{"formula": "YIn2GaO6", "sg": "R3, No. 146", "xc": "PET-OMat-S+D3(BJ) (machine-learned potential)", "V/N [A^3/atom]": 12.5}
{"formula": "Ta3NbN4O4", "sg": "Cm, No. 8", "case": "biaxially strained by +3% in the (001) plane", "xc": "MACE-MPA-0 (machine-learned potential)", "V/N [A^3/atom]": 14.5}
{"formula": "NiTi2", "sg": "Fm-3m, No. 225", "lab value": "NiTi2 (Fd-3m): volume 14.94 Å³/atom (diffraction)", "xc": "r2SCAN", "V/N [A^3/atom]": 16.4}
{"formula": "B5AlN6", "sg": "R3, No. 146", "case": "-1% uniaxial strain parallel to [0001]", "xc": "PBE", "V/N [A^3/atom]": 6.6}
{"formula": "yttrium orthoniobate", "sg": "Cmmm, No. 65", "case": "P = 3 GPa", "lab value": "YNbO4 (C2/c) at ambient pressure: volume 12.36 Å³/atom (diffraction)", "xc": "MACE-MPA-0 (machine-learned potential)", "V/N [A^3/atom]": 13.5}
{"formula": "GeSi2N4", "sg": "R3m", "case": "+3% uniaxial strain along [0001]", "xc": "PET-OMat-S (machine-learned potential)", "V/N [A^3/atom]": 9.2}
{"formula": "lead zirconate titanate 50/50", "sg": "P4mm, No. 99", "xc": "r2SCAN", "V/N [A^3/atom]": 13.8}
{"formula": "InCr3Ga2O9", "sg": "Cmcm, No. 63", "xc": "PBE+U", "V/N [A^3/atom]": 11.2}
{"formula": "GaSc2N3", "sg": "P-3m1, No. 164", "xc": "PBE", "V/N [A^3/atom]": 10.9}
{"formula": "ordered Mg0.5Zn0.5O", "sg": "P-4m2, No. 115", "case": "P = 12 GPa", "xc": "PBEsol", "V/N [A^3/atom]": 11.0}
{"formula": "In2Ga2Al3P7", "sg": "I-4m2, No. 119", "case": "-1% uniaxial strain parallel to [001]", "xc": "PBEsol", "V/N [A^3/atom]": 21.6}
{"formula": "CsNaLi2Cl6", "sg": "P4/mmm, No. 123", "case": "P = 4.5 GPa", "xc": "PET-OMat-S (machine-learned potential)", "V/N [A^3/atom]": 21.2}